{"compound": "Hf3Co", "space_group": "Cmcm", "method": "r2SCAN meta-GGA", "volume per atom [Å^3/atom]": 19}
{"compound": "Cu2AlTe2I", "space_group": "#119", "method": "r2SCAN meta-GGA", "volume per atom [Å^3/atom]": 27}
{"compound": "CsSb2I7", "space_group": "#42", "method": "r²SCAN+rVV10", "volume per atom [Å^3/atom]": 44}
{"compound": "Hf2Au3", "space_group": "I4/mmm", "method": "r²SCAN+rVV10", "volume per atom [Å^3/atom]": 19}
{"compound": "AgC4N3", "space_group": "#46", "method": "r²SCAN+rVV10", "volume per atom [Å^3/atom]": 15}
{"compound": "BaWO3F2", "space_group": "#57", "method": "r2SCAN meta-GGA", "volume per atom [Å^3/atom]": 16}
{"compound": "TlZn2AuTe4", "space_group": "#121", "method": "r2SCAN meta-GGA", "volume per atom [Å^3/atom]": 31}
{"compound": "Al9O12(NO2)F2", "space_group": "#1", "method": "r²SCAN+rVV10", "volume per atom [Å^3/atom]": 9}
{"compound": "GdAlTeO6", "space_group": "#163", "method": "r2SCAN meta-GGA", "volume per atom [Å^3/atom]": 12}
{"compound": "LuMgGaO4", "space_group": "R3m", "method": "r2SCAN meta-GGA", "volume per atom [Å^3/atom]": 12}
{"compound": "LiInSe2", "space_group": "#227", "method": "r²SCAN+rVV10", "volume per atom [Å^3/atom]": 21}
{"compound": "Sn3Ge", "space_group": "#9", "method": "DFT (PBEsol)", "volume per atom [Å^3/atom]": 32}
{"compound": "Hf2O", "space_group": "#136", "method": "r2SCAN meta-GGA", "volume per atom [Å^3/atom]": 15}
{"compound": "HgGa2O4", "space_group": "#227", "method": "r2SCAN meta-GGA", "volume per atom [Å^3/atom]": 12}
{"compound": "AlMoO3", "space_group": "P63/mmc", "method": "r²SCAN+U", "volume per atom [Å^3/atom]": 11}
{"compound": "tetragonal PbSnF4", "method": "r²SCAN+rVV10", "volume per atom [Å^3/atom]": 16}
{"compound": "ZrCuPS", "space_group": "#62", "method": "r2SCAN meta-GGA", "volume per atom [Å^3/atom]": 18}
{"compound": "KAuO2", "space_group": "#47", "experimental value": "volume = 15.75 Å³/atom (diffraction)", "method": "r2SCAN meta-GGA", "volume per atom [Å^3/atom]": 16}
{"compound": "Pd2PtAl6", "space_group": "#123", "method": "r2SCAN meta-GGA", "volume per atom [Å^3/atom]": 17}
{"compound": "Zn2BeTe3", "space_group": "#9", "method": "HSE06 hybrid DFT", "volume per atom [Å^3/atom]": 27}
{"compound": "PdPt2Be6", "space_group": "C222", "method": "r2SCAN meta-GGA", "volume per atom [Å^3/atom]": 10}
{"compound": "CdSiP2", "space_group": "I-42d", "method": "r2SCAN meta-GGA", "volume per atom [Å^3/atom]": 21}
{"compound": "double perovskite Ba2ScNbO6", "method": "r2SCAN meta-GGA", "volume per atom [Å^3/atom]": 14}
{"compound": "Y3Zr9Pt9Au3Sb16", "space_group": "#146", "method": "r2SCAN meta-GGA", "volume per atom [Å^3/atom]": 22}